Calculations on Cu3AgBr4 (copper silver bromide) (P-43m, no. 215) with GGA-PBEsol yield a volume of 23 Å³/atom. In the lab, unstrained CoFe (Pm-3m) shows a volume of 11.66 Å³/atom (diffraction). With MACE-MPA-0 (machine-learned potential), we obtain for intermetallic CoFe (Pm-3m, no. 221) (+2% [111] uniaxial strain) a volume of 12 Å³/atom.